1. monoclinic WCr₇ (space group P2/m, No. 10): DFT (PBEsol) D_calc 9.630 g/cm³, avg. NN distance rNN 2.425 angstrom, cell length a 2.513 angstrom, unit-cell edge length b 8.049 angstrom, unit-cell edge length c 4.742 angstrom, angle between the a and c axes of the conventional cell 100.0 degrees
2. tetragonal MnCoS (space group P4₂/mmc, No. 131): DFT (PBEsol) D_calc 6.147 g/cm³, avg. NN distance rNN 2.361 angstrom
3. rhombohedral CaSnNP (space group R3m, No. 160): DFT (PBE) D_calc 4.690 g/cm³, avg. NN distance rNN 2.504 angstrom, cell length a 3.664 angstrom, unit-cell edge length c 18.61 angstrom, mean bond length between the Sn site and its 3 nearest neighbours 2.507 angstrom
4. rhombohedral Hf₂ZrSiO₈ (space group R3m, No. 160): DFT (r2SCAN) D_calc 8.259 g/cm³, avg. NN distance rNN 2.037 angstrom, cell length a 3.574 angstrom, unit-cell edge length c 32.96 angstrom, mean bond length between the Si site and its 8 nearest neighbours 2.020 angstrom
5. rhombohedral Cu₂Mg₂CO (space group R3m, No. 160): DFT (PBEsol) D_calc 4.784 g/cm³, avg. NN distance rNN 2.149 angstrom, cell length a 3.682 angstrom, unit-cell edge length c 18.07 angstrom, d_avg (Cu site to first-shell neighbours) 2.415 angstrom
6. tetragonal Zr₄CoHg (space group I422, No. 97): DFT (PBE) D_calc 8.479 g/cm³, avg. NN distance rNN 2.808 angstrom, cell length a 6.786 angstrom, unit-cell edge length c 5.311 angstrom, mean bond length between the Hg site and its 10 nearest neighbours 2.838 angstrom
7. tetragonal Li₂Cd₅ (space group P4/mbm, No. 127): DFT (r2SCAN) D_calc 6.613 g/cm³, avg. NN distance rNN 2.945 angstrom, cell length a 9.792 angstrom, unit-cell edge length c 3.017 angstrom, mean bond length between the Cd site and its 10 nearest neighbours 3.000 angstrom
8. AuCu3-type YIn3 (space group Pm-3m): DFT (PBE) D_calc 7.144 g/cm³, avg. NN distance rNN 3.290 angstrom, cell length a 4.653 angstrom, mean bond length between the Y site and its 12 nearest neighbours 3.290 angstrom [expt.: a = 4.593 Å]
9. tetragonal RbKZn₂F₆ (space group P4/mmm, No. 123): DFT (PBEsol) D_calc 4.519 g/cm³, avg. NN distance rNN 2.202 angstrom, cell length a 4.079 angstrom, unit-cell edge length c 8.156 angstrom, mean bond length between the Zn site and its 6 nearest neighbours 2.039 angstrom
10. cubic Co₃O₄: DFT (PBEsol) (remark: not the ground state) D_calc 6.289 g/cm³, avg. NN distance rNN 1.900 angstrom, cell length a 7.982 angstrom, d_avg (Co site to first-shell neighbours) 1.901 angstrom [expt.: density = 6.07 g/cm³ (cubic, 298 K), a = 8.084 Å (spinel)]
11. hexagonal Ta₂VN₃ (space group P6̄m2, No. 187): DFT (PBEsol) D_calc 12.69 g/cm³, avg. NN distance rNN 2.157 angstrom, cell length a 2.852 angstrom, unit-cell edge length c 16.90 angstrom, mean bond length between the V site and its 6 nearest neighbours 2.090 angstrom
12. cubic Fe (space group Fm3̄m, No. 225): DFT-LDA D_calc 9.633 g/cm³, avg. NN distance rNN 2.388 angstrom, cell length a 3.377 angstrom, minimum nearest-neighbour distance for Fe 2.388 angstrom [expt.: Fe (cubic): density = 7874 kg/m³ (298 K)]